## SnV2Sb (Pmmm, #47), superlattice period 1 + 1
LAK results
remark: doubtful: it includes the strain energy of another functional's geometry
formation energy: -0.1 eV per atom

## VAgAu (C2/m), 2 + 2 superlattice
MS-B86bl results
remark: doubtful: it includes the strain energy of another functional's geometry
formation energy: 0.1 eV per atom

## Pd3Pb (Pm-3m)
PET-MAD-S 1.6 (machine-learned potential) results
formation energy: -0.3 eV per atom
experimental value: formation enthalpy = -118 kJ/mol (give or take 0.032, by direct synthesis calorimetry)

## Bi2AuCuSr4 (P4/nmm, #129), superlattice period 2 + 2
PET-MAD-S 1.6+D3(BJ) (machine-learned potential) results
formation energy: -0.8 eV per atom